Computed values

mBJ predicts that GeSi4 [R3m] (+1% biaxial strain in the (10-10) plane) has a conduction-band effective mass of 0.30 m₀.

r2SCAN gives alpha-GeTe [R3m, #160] an average volume per atom of 28 Å³ per atom. When GeTe (Fm-3m) is measured, the volume is 27.16 Å³/atom (diffraction).

PBEsol gives galena (PbS) a νH of 0.268, a polycrystalline longitudinal sound velocity of 3.678 km/s, a polycrystalline transverse sound velocity of 2.072 km/s and an elastic-constant Debye temperature TD of 232.5 K. In experiments on it, the Poisson's ratio is 0.267 (isotropic-solid value), the longitudinal speed of sound is 3460 m/s (NaCl type), the transverse speed of sound is 1900 m/s (300 K, ultrasonic pulse-echo) and the Debye temperature is 220 K (calorimetric, average over 20-260 K).

LDA predicts that Ca₃NP [Pm3̄m, #221] has an average volume per atom of 20 Å³ per atom. In the lab, it shows a volume of 21.16 Å³/atom (diffraction).

LDA gives MgSnO₂ [Pmm2, #25] (remark: doubtful: it includes the strain energy of another functional's geometry) a heat of formation of -1.8 eV atom⁻¹.

MACE-MPA-0 (machine-learned potential) gives Cr₃Fe₃Sn₂ [P6̄m2, #187] (remark: without LO-TO splitting) a highest Γ-point phonon frequency of 256 cm-1.

PBE gives ordered ZnS₀.₆Se₀.₄ [R3m, #160] a unit cell dimension a of 3.932 Å, a unit-cell parameter c of 48.28 Å, a density of 4.477 g/cm^3 and a ⟨dNN⟩ of 2.383 Å.

WC gives rocksalt LiCl a heat of formation of -1.9 eV atom⁻¹. Experimentally, it has a formation enthalpy of -408.4 kJ/mol (cubic, 298 K).

HSE06@PBE gives ordered Ge₁.₅Si₁.₅N₄ [Pm, #6] (+1.6% biaxial strain in the (010) plane) a calculated lowest direct band-gap energy E_dir of 4.516 eV.

MACE-MPA-0 (machine-learned potential) gives La4CuAlO8 [C2/m] (+1.2% biaxial strain in the (010) plane) a strain energy Es of 2.678 meV per atom and a mean in-plane stress (negative in compression) of 2.554 GPa.

rev-vdW-DF2 predicts that SeBr [Aea2, #41] (at 8 GPa) has a relative volume change of -21.59 %.

LDA predicts that ordered Sn₀.₅Ge₀.₅Se [P4/mmm, #123] has an average volume per atom of 23 Å³ per atom.

PET-OMAD-S (machine-learned potential) predicts that rock-salt SiC [Fm-3m] has a ΔE (vs. R3m phase) of 657.5 meV per atom.

SCAN predicts that Sr₂ZrNbO₆ [P4/mmm, #123] (remark: doubtful: it includes the strain energy of another functional's geometry) has a heat of formation of -3.3 eV atom⁻¹.

PBE predicts that RuOS [Pmn21] has an average volume per atom of 12 Å³ per atom.

MACE-MPA-0 (machine-learned potential) predicts that MoRu [P6̄m2, #187] (-3.6% biaxial strain in the (0001) plane) has an average volume per atom of 14 Å³ per atom.

r2SCAN predicts that Ag₂CuSn [Pmn2₁, #31] (-0.5% biaxial strain in the (001) plane) has a maximum distance from Ag to its first-shell neighbors of 3.006 Å and a strain component in the direction normal to (001) of 0.660 %.

PBE predicts that ordered AlAs₀.₅Sb₀.₅ [R3m, #160] has a heat of formation of -0.3 eV atom⁻¹.

TPSS gives CaHF [F-43m] (remark: doubtful) a conduction-band effective mass of 2.82 m₀.

HSE06 predicts that In₄Al₂As₅Sb [Cm, #8] (-1% biaxial strain in the (100) plane) has a calculated lowest direct band-gap energy E_dir of 0.968 eV.

PBE gives cubic CaHfO₃ (at 1.5 GPa) a conduction-band effective mass of 0.50 m₀.

PET-MAD-S 1.6 (machine-learned potential) gives K₆CdCl₈ [Fm3̄m, #225] a heat of formation of -2.1 eV atom⁻¹.

HSE03 predicts that ordered Sc₀.₇₅Al₀.₂₅N [Pmmm, #47] (+1.5% biaxial strain in the (100) plane) has a calculated energy gap of 1.2 eV.

r2SCAN+D3(BJ) gives In₂SbBi [P4mm, #99] (at 6 GPa) (remark: without LO-TO splitting) a highest Γ-point phonon frequency of 158 cm-1.

GFN1-xTB (tight binding) gives GeSi₆C₇ [R3m, #160] (at 1.5 GPa) a mean density of states in a window of roughly ±0.4 eV centred on EF of 0.225 states/eV per atom.

PBE gives ordered In₀.₅Al₀.₅As₀.₅Sb₀.₅ [R3m, #160] (-0.5% uniaxial strain along [0001]) a mean transverse strain ε_trans of 0.105 %.

PET-MAD-S 1.6+D3(BJ) (machine-learned potential) predicts that CsAu3AsCl [P3m1] (remark: doubtful: it relaxed to a cell whose proportions differ from the given one's by over 8%; without LO-TO splitting) has a highest Γ-point phonon frequency of 262 cm-1.

r2SCAN predicts that ordered Al₀.₅Sc₀.₂₅In₀.₂₅N [P2/m, #10] (+1.6% uniaxial strain along [001]) has an average volume per atom of 10 Å³ per atom.

r2SCAN+D3(BJ) predicts that ordered W₀.₅Mo₀.₅Se₀.₇₅Te₁.₂₅ [Pm, #6] has a mean density of states in a window of roughly ±0.4 eV centred on EF of 0.247 states/eV per atom.

PET-MAD-S 1.6 (machine-learned potential) predicts that C₇Si₅ [C2, #5] has an incompressibility of 236 GPa.

PET-MAD-S 1.6 (machine-learned potential) gives Ta3VS10 [Pm] a lowest optical-branch frequency at the BZ center (negative for an imaginary mode) of -118.6 cm-1.

LDA gives YMoSe₃ [P3m1, #156] (-1.5% uniaxial strain along [11-20]) a mean density of states in a window of roughly ±0.2 eV centred on EF of 0.866 states/eV per atom and a maximum local spin moment of 0.000 μ_B.